Simulation summary

| compound | symmetry | system | functional | remark | result | expt. |
|---|---|---|---|---|---|---|
| MgHfMn2 | P1 | - | r2SCAN | - | ρ 7.36 g/cc; decomposition energy ΔEd (compound minus competing phases) 54 meV/atom; E_coh per atom 3.72 eV atom⁻¹; density of states at the Fermi level 0.66 per eV per atom | - |
| Ba1 F5 Sb1 | #57 | - | r²SCAN+rVV10 | - | compression modulus 32 GPa | - |
| Al1 Fe4 Ge1 O8 | #4 | - | HSE06 | - | calculated VBM–CBM gap 1.19 eV | - |
| Fe1 H30 Rh4 Y5 | #166 | - | PBEsol | - | calculated VBM–CBM gap 0.00 eV | - |
| Au2 Ba4 Bi1 Sb1 | #123 | - | r²SCAN+rVV10 | - | shear modulus 18 GPa; modulus of elasticity 47 GPa | - |
| Mn2HfSe4 | C2/m | - | r²SCAN+rVV10 | - | largest atomic magnetic moment 4.24 μB; magnetic polarization J 0.00 T; energy change from FM to the most stable non-FM ordering -78 meV per magnetic atom | - |
| CaPtW3O12 | R-3 | - | r2SCAN | - | mean atomic volume 18.7 A^3/atom | - |
| Cs2 Fe2 Hf1 O11 P2 | #146 | - | HSE06 | - | largest atomic magnetic moment 3.81 μB; magnetic polarization J 0.00 T; energy change from FM to the most stable non-FM ordering -10 meV per magnetic atom | - |
| cadmium gallate spinel | - | - | r²SCANh | - | calculated VBM–CBM gap 3.25 eV | band gap = 3.5 eV (powder, diffuse reflectance) |
| alpha-cristobalite silica | - | - | r2SCAN | - | calculated VBM–CBM gap 6.34 eV | SiO2 (phase not stated): band gap = 9.0 eV (300 K) |
| AlTiSe3 | C2/m | - | r²SCAN+rVV10 | the magnetic order is undecided | largest atomic magnetic moment 0.80 μB; magnetic polarization J 0.10 T; abs(P(EF)) 100 %; energy change from FM to the most stable non-FM ordering 0.0 meV per magnetic atom | - |
| Hf1 Os1(210) | #221 | - | r2SCAN | - | E_surf 3.10 J/m2 | - |
| TlAuSe2 | P4/mbm | - | r2SCAN | - | mean atomic volume 27.8 A^3/atom | - |
| Ge2 Mn2 Sm1 | #11 | - | r2SCAN | - | ΔHf -0.49 eV atom⁻¹ | - |
| Mn3 Ru1 Si1 | #160 | - | r2SCAN | - | mean atomic volume 13.3 A^3/atom | - |
| S17 Se13 W9 | #1 | - | G0W0 from r²SCAN (with r²SCAN's spin-orbit coupling added) | - | calculated smallest direct gap from G0W0 with spin-orbit coupling 2.14 eV; calculated offset of the smallest direct gap above the band gap in G0W0 with SOC 0.04 eV | - |
| C1 Pt3 Te1 | #14 | - | r²SCAN+rVV10 | - | net magnetization 0.00 μ_B/atom | - |
| Hf1 Se6 Sn1 W1 | #2 | - | r²SCAN+rVV10 | - | ΔHf -0.79 eV atom⁻¹ | - |
| Au2 Ga2 O4 Si1 | #8 | non-spin-polarized | r2SCAN | - | ρ 7.13 g/cc; E_coh per atom 4.82 eV atom⁻¹ | - |
| Ag1 Cu2 Ir1 | #187 | - | r2SCAN | the magnetic order is undecided | largest atomic magnetic moment 0.41 μB; magnetic polarization J 0.10 T; abs(P(EF)) 32 %; energy change from FM to the most stable non-FM ordering 1 meV per magnetic atom | - |
| B3 Co10 Fe1 | #225 | - | r2SCAN | - | ΔHf -0.08 eV atom⁻¹ | - |
| Be3 O4 Sr1 | #190 | - | r²SCANh | - | ΔHf -3.00 eV atom⁻¹ | - |
| Al1 Au1 Zr1 | #216 | - | r2SCAN | - | ρ 8.40 g/cc; decomposition energy ΔEd (compound minus competing phases) 28 meV/atom; E_coh per atom 4.90 eV atom⁻¹ | - |
| Li1 O4 Ti1 V1 | #63 | - | r2SCAN | - | net magnetization 0.00 μ_B/atom | - |
| O6 Ta2 V1 | #60 | - | r2SCAN | - | largest atomic magnetic moment 2.09 μB; magnetic polarization J 0.00 T; energy change from FM to the most stable non-FM ordering -51 meV per magnetic atom | - |
| Ag2 I4 Mg1 | #121 | - | derived from r²SCAN and from the RPA on the volume (on r²SCAN's orbitals) | - | RPA contraction 4.0 % | - |
| manganese mononitride (MnN) | #216 | - | r2SCAN | - | compression modulus 157 GPa | MnN (I4/mmm): bulk modulus = 173 GPa (powder, X-ray diffraction in a diamond anvil cell) |
| VO | Pbcm | - | r²SCAN+U | - | ΔHf -1.76 eV atom⁻¹ | VO (face-centred cubic, Fm-3m): formation enthalpy = -431.8 kJ/mol, or -2.238 eV/atom (298 K) |
| Au1 Ge1 P1 | #9 | - | r²SCAN with spin-orbit coupling | - | r2SCAN+SOC band gap 0.65 eV | - |
| Mo1 O1 Ta1 | #5 | - | r2SCAN | - | ΔHf -1.40 eV atom⁻¹ | - |
| Ca3 Hf1 La1 O14 Ta3 | #166 | - | r2SCAN | - | ΔHf -3.46 eV atom⁻¹ | - |
| Ba1 O1 Zn1 | #63 | - | r2SCAN | - | ρ 6.29 g/cc; decomposition energy ΔEd (compound minus competing phases) 40 meV/atom; E_coh per atom 3.94 eV atom⁻¹; density of states at the Fermi level 0.10 per eV per atom | - |